Simulation summary

PBEsol run on YCo2SiAs [I4mm], lattice parameters set to YCo2SiP values (remark: without LO-TO splitting) finished: highest-frequency Γ mode without LO–TO splitting = 434 cm⁻¹
r2SCAN run on Y3Fe2Cd [P4/mmm], on the lattice of Y3Fe2Zn (remark: doubtful: it relaxed to a cell whose proportions differ from the given one's by over 8%; without LO-TO splitting) finished: highest-frequency Γ mode without LO–TO splitting = 196 cm⁻¹
AM05 run on cubic spinel zinc orthosilicate (remark: without LO-TO splitting) finished: highest-frequency Γ mode without LO–TO splitting = 791 cm⁻¹
r2SCAN run on zinc-blende GaSb [F-43m], +2.4% shear strain between [001] and [110] (remark: without LO-TO splitting) finished: highest-frequency Γ mode without LO–TO splitting = 226 cm⁻¹; vs expt.: unstrained GaSb (zinc blende, F-43m): highest zone-centre phonon 225.6 cm⁻¹ (Raman scattering)
PBEsol run on K4ZnSb2 [R-3m], +2% equibiaxial strain in (10-10) (remark: without LO-TO splitting) finished: highest-frequency Γ mode without LO–TO splitting = 274 cm⁻¹
PBEsol run on NaSbS [P21/m] (remark: without LO-TO splitting) finished: highest-frequency Γ mode without LO–TO splitting = 365 cm⁻¹
HSE06 run on YAuSTe [R-3m] (remark: without LO-TO splitting) finished: highest-frequency Γ mode without LO–TO splitting = 281 cm⁻¹
PET-MAD-S 1.6 (machine-learned potential) run on In4Al2NSbAs4 [Pm], under uniaxial strain of +0.5% in the [100] direction (remark: without LO-TO splitting) finished: highest-frequency Γ mode without LO–TO splitting = 489 cm⁻¹